First-principles data

formula	space group	case	functional	remark	result	measured
HfZrCN	P6̄m2	biaxially strained by -2% in the (0001) plane	GGA-PBE	-	theoretical bandgap 0.00 eV	-
B2 NiAl	-	-	EAM (force field)	-	Hill shear modulus 67.58 GPa; aggregate Young's modulus Y (VRH) 177.9 GPa; stiffness matrix element C11 198.4 GPa; stiffness matrix element C12 143.1 GPa; stiffness matrix element C44 121.1 GPa; Poisson's ratio νH in the Hill approximation 0.316	shear modulus 71.5 GPa (polycrystal, 295 K), Young's modulus 188 GPa (B2, polycrystal, 298 K, stoichiometric), C11 212 GPa, C12 143.2 GPa (B2), C44 116 GPa, Poisson's ratio 0.31 (single crystal, aggregate average of measured single-crystal constants)
Al4P3As	Cm	-3.6% uniaxial strain along [010]	GFN1-xTB (tight binding)	-	mean atomic volume 21.1 Å³/atom	-
rutile (TiO₂)	-	-	CHGNet 0.3.0 (machine-learned potential)	-	mean atomic volume 10.7 Å³/atom	volume 10.41 Å³/atom (diffraction)
TiNiAl₂	Fm3̄m	-	MACE-MPA-0 (machine-learned potential)	-	polycrystalline longitudinal sound velocity 6.861 km/s; transverse sound velocity vt of the polycrystalline aggregate 3.478 km/s; θD^el 484.3 K	-
SrCeO3	P3m1	-	GGA-PBE	-	theoretical direct band gap 1.907 eV	-
Mn₃GaN	P4/mmm	with the lattice vectors of Mn₃NiN	GGA-PBEsol	-	avg. NN distance rNN 2.022 Å; ⟨dNN⟩ (Ga site, 12-fold coordination) 2.644 Å	-
AlB2-type ThAl₂	-	+1.2% [0001] uniaxial strain	r2SCAN meta-GGA	-	mean atomic volume 23.6 Å³/atom	unstrained ThAl2 (P6/mmm): volume 23.13 Å³/atom (diffraction)
ordered Hf₀.₄Zr₀.₆C	R3̄m	biaxially strained by +0.5% in the (101̄0) plane	PET-OMat-S (machine-learned potential)	-	strain energy per atom 0.995 meV per atom; avg. in-plane stress (+ = tension) 2.422 GPa	-
SnGe2SiO8	Imm2	at 8 GPa	rigid-ion Morse (force field)	-	mean atomic volume 9.5 Å³/atom	-
ScNbSi₂	Pmn2₁	biaxially strained by +1.2% in the (010) plane	PET-MAD-S 1.6 (machine-learned potential)	-	strain energy per atom 4.014 meV per atom; avg. in-plane stress (+ = tension) 3.137 GPa	-
In2Bi	P6/mmm	-	DFT-LDA	doubtful	D(E) averaged from about 0.2 eV below to about 0.2 eV above EF 0.436 states/eV per atom	-
Ta₂NbN₃	P3	-2.4% [112̄0] uniaxial strain	RPBE	-	theoretical bandgap 0.00 eV	-
W₂MoReS₈	P3m1	-	r2SCAN+rVV10	-	theoretical bandgap 0.00 eV	-
Hf5Co4Ni	P4/mmm	+3% biaxial strain in the (001) plane	GGA-PBE	-	magnetic moment 0.26 μ_B/atom	-
Li3N	P6/mmm	+1% biaxial strain in the (0001) plane, other dimensions held	GGA-PBEsol	-	lowest q = 0 optical phonon frequency ν_opt (minus sign if imaginary) -79.12 cm^-1	-
SiC₃	P4̄m2	biaxially strained by +4.5% in the (001) plane	GGA-PBEsol	-	strain energy per atom 55.48 meV per atom; avg. in-plane stress (+ = tension) 23.50 GPa	-
Mn₃ZnN	Pm3̄m	-	MACE-MPA-0 (machine-learned potential)	not the ground state	E_form -0.29 eV per atom	-
A15 Ta₃Ge	-	-	PET-OMat-S (machine-learned potential)	-	E_form -0.16 eV per atom	-
TaNb2CP2	Cm	-	GGA-PBE	-	⟨dNN⟩ (P site, 6-fold coordination) 2.525 Å	-
CsCaBr₃	P6₃/mmc	-	GGA-PBEsol	-	theoretical bandgap 4.11 eV	-
WMoS3Se	Cm	+2.25% shear strain between [001] and [010]	PBE+D3(BJ)	-	lowest q = 0 optical phonon frequency ν_opt (minus sign if imaginary) 133.9 cm^-1	-
ordered Cd₀.₅Zn₀.₅O	P3m1	-	GGA-PBEsol	-	lowest q = 0 optical phonon frequency ν_opt (minus sign if imaginary) 32.93 cm^-1	-
HfTiB2	Pmc21	-4.5% biaxial strain in the (001) plane	GGA-PBE	-	D(E) averaged from about 0.2 eV below to about 0.2 eV above EF 0.486 states/eV per atom; strain energy per atom 74.00 meV per atom; avg. in-plane stress (+ = tension) -23.84 GPa	-
Al2PAs	R3m	at 1 GPa	DFT-LDA	-	theoretical direct band gap 2.032 eV	-
CdZnGa4O8	C2/m	-0.5% biaxial strain in the (001) plane	PBE+D3(BJ)	doubtful	harmonic average of the effective mass of holes over crystal directions 1.632 m0	-
CdGeNBi	P3m1	-	GGA-PBE	-	theoretical bandgap 0.00 eV	-
MgZnAl4Se8	F-43m	-	GGA-PBE	-	E_form -0.88 eV per atom	-
NaLaZr₂O₆	P4/mmm	-	GGA-PBEsol	-	electron effective mass m* 0.52 m0	-
HfS2	P-3m1	on the lattice of HfSe2	PBE+D3(BJ)	without LO-TO splitting	highest-frequency Γ mode without LO–TO splitting 308 cm^-1	unstrained HfS2 (1T, P-3m1): highest zone-centre phonon 337.4 cm⁻¹ (single crystal, 300 K, Raman scattering)
rock salt SnSe	Fm3̄m	-	RPBE+SOC	-	theoretical direct band gap 0.207 eV	SnSe (orthorhombic (GeS-type, Pnma)): smallest direct gap 1.07 eV (single crystal, 20 K, photoreflectance)
rock salt LiBr	-	-	PBE+D4	-	theoretical bandgap 5.04 eV	band gap 7.6 eV (NaCl structure)